{"compound": "ReGe2 (rhenium germanide)", "space_group": "#12", "method": "GGA-PBEsol", "volume [Å³/atom]": 15.8}
{"compound": "SnCuO2 (tin copper oxide)", "space_group": "#99", "method": "PBE+D3(BJ)", "remark": "doubtful: it relaxed to a cell whose proportions differ from the given one's by over 8%", "volume [Å³/atom]": 15.1}
{"compound": "Al6N5P", "space_group": "Cm", "method": "GGA-PBEsol", "volume [Å³/atom]": 11.8}
{"compound": "Hf2NbTiO8", "space_group": "Pmm2", "method": "DFT-LDA", "volume [Å³/atom]": 10.1}
{"compound": "AuBiNb2O6", "space_group": "Pmm2", "system": "-1.5% biaxial strain in the (100) plane", "method": "PET-MAD-S 1.6 (machine-learned potential)", "volume [Å³/atom]": 13.2}
{"compound": "4H-silicon carbide", "space_group": "#186", "system": "under 5 GPa", "method": "r2SCAN meta-GGA", "volume [Å³/atom]": 10.1, "measured": "SiC (R3m) at ambient pressure: volume = 10.33 Å³/atom (diffraction)"}
{"compound": "Ga2PAs", "space_group": "P-4m2", "method": "r²SCAN+D4", "volume [Å³/atom]": 21.2}
{"compound": "RuCoNi2Si8", "space_group": "R3m", "system": "at 6 GPa", "method": "PET-OMat-S (machine-learned potential)", "volume [Å³/atom]": 13.2}
{"compound": "MgSr2TeO6", "space_group": "P4/mmm", "system": "at 6 GPa", "method": "SevenNet-0 (machine-learned potential)", "volume [Å³/atom]": 12.6}
{"compound": "BaClHfP", "space_group": "#160", "method": "PET-OMat-S (machine-learned potential)", "volume [Å³/atom]": 25.4}
{"compound": "Mg", "space_group": "Im-3m", "method": "PET-OMat-S (machine-learned potential)", "volume [Å³/atom]": 22.6, "measured": "Mg (P63/mmc): volume = 23.79 Å³/atom (diffraction)"}
{"compound": "TbCrO3 (terbium chromite)", "space_group": "#62", "method": "PBE+U", "volume [Å³/atom]": 11.4}
{"compound": "MgZnO2 (magnesium zinc oxide)", "space_group": "#156", "method": "GGA-PBE", "volume [Å³/atom]": 12.2}
{"compound": "hcp elemental silver", "method": "PET-OMat-S (machine-learned potential)", "volume [Å³/atom]": 17.9, "measured": "volume = 17.81 Å³/atom (diffraction)"}
{"compound": "anatase (titania)", "system": "under 3 GPa", "method": "Buckingham (force field)", "volume [Å³/atom]": 11.1, "measured": "TiO2 (I41/amd) at ambient pressure: volume = 11.36 Å³/atom (diffraction)"}
{"compound": "Y-Fe-Pb compound Y12Fe6Pb", "space_group": "#204", "method": "GGA-PBE", "volume [Å³/atom]": 24.6}
{"compound": "MgZnSe2 (magnesium zinc selenide)", "space_group": "#8", "system": "uniaxially strained by -2.4% along [001]", "method": "GGA-PBE", "volume [Å³/atom]": 25.6}
{"compound": "cubic CaTiO3", "space_group": "Pm-3m", "method": "PET-MAD-S 1.6+D3(BJ) (machine-learned potential)", "volume [Å³/atom]": 11.3, "measured": "CaTiO3 (Pnma): volume = 11.18 Å³/atom (diffraction)"}
{"compound": "MgCd2ZnO4 (magnesium cadmium zinc oxide)", "space_group": "#156", "system": "under biaxial strain of +1.2% in the (10-10) plane", "method": "GGA-PBEsol", "volume [Å³/atom]": 14.1}
{"compound": "In-Bi compound In5Bi3", "space_group": "#140", "system": "uniaxially strained by +1.5% along [110]", "method": "SevenNet-0 (machine-learned potential)", "volume [Å³/atom]": 29.9}
{"compound": "GeLa3N3O2", "space_group": "#42", "method": "MACE-MPA-0 (machine-learned potential)", "volume [Å³/atom]": 14.9}
{"compound": "Ru2CoCu", "space_group": "Pmmm", "method": "MACE-MPA-0 (machine-learned potential)", "volume [Å³/atom]": 12.6}
{"compound": "Re3Se2Te6W", "space_group": "#156", "method": "rev-vdW-DF2", "volume [Å³/atom]": 24.3}
{"compound": "Ti2Nb3N5 (titanium niobium nitride)", "space_group": "#166", "method": "MACE-MPA-0 (machine-learned potential)", "volume [Å³/atom]": 10.4}